tetragonal NiCoTaSi<sub>2</sub> (I-4m2, tetragonal) by r2SCAN+rVV10 → N(E) within ~0.2 eV of E<sub>F</sub> 0.584 states/eV per atom
GaAlN2 (P3m1), +1.2% uniaxial strain along [1-100] by PBE → average Poisson strain -0.276 %
monoclinic BeMgS<sub>4</sub> (P2<sub>1</sub>/c, monoclinic) by PBE → volume per atom 17 Å³/atom
rhombohedral AlGaO<sub>3</sub> (R3m, rhombohedral), (11-20)-plane biaxial strain: +0.8% by PBEsol → calculated band-gap energy 2.9 eV; vs observed: AlGaO3 (alloy, R-3c): band gap = 6.45 eV (film, XPS energy-loss onset)
Nb2TiRe (P2/m), -2.4% biaxial strain in the (001) plane by PBE → volume per atom 16 Å³/atom
Na3LiS4 (P-6m2), -3% uniaxial strain along [0001], other dimensions held by GW (G0W0 from PBE) → calculated band-gap energy 2.9 eV
monoclinic MgFeO<sub>2</sub> (C2/m, monoclinic) by LDA (remark: not the ground state) → maximum site-projected spin moment 3.376 μB
tetragonal lanthanum aluminum germanide (LaAlGe) (I4<sub>1</sub>md, tetragonal) by PBEsol (remark: doubtful: it includes the strain energy of another functional's geometry) → formation energy from the elements -0.7 eV atom⁻¹
AgCuAl2 (P-6m2) by BLYP → calculated band-gap energy 0.0 eV
tetragonal ordered In<sub>0.5</sub>Al<sub>0.5</sub>Sb (P-4m2, tetragonal) by PBEsol → volume per atom 32 Å³/atom
orthorhombic Co<sub>2</sub>Fe<sub>3</sub> (Fmmm, orthorhombic), (100)-plane biaxial strain: +1% by MEAM (force field) → total energy per atom referenced to zero strain 1.340 meV/atom, mean in-plane stress (negative in compression) 1.889 GPa
trigonal Ga<sub>5</sub>InN<sub>6</sub> (P31m, trigonal), (10-10)-plane biaxial strain: +1% by PET-MAD-S 1.6+D3(BJ) (machine-learned potential) → total energy per atom referenced to zero strain 2.797 meV/atom, mean in-plane stress (negative in compression) 3.644 GPa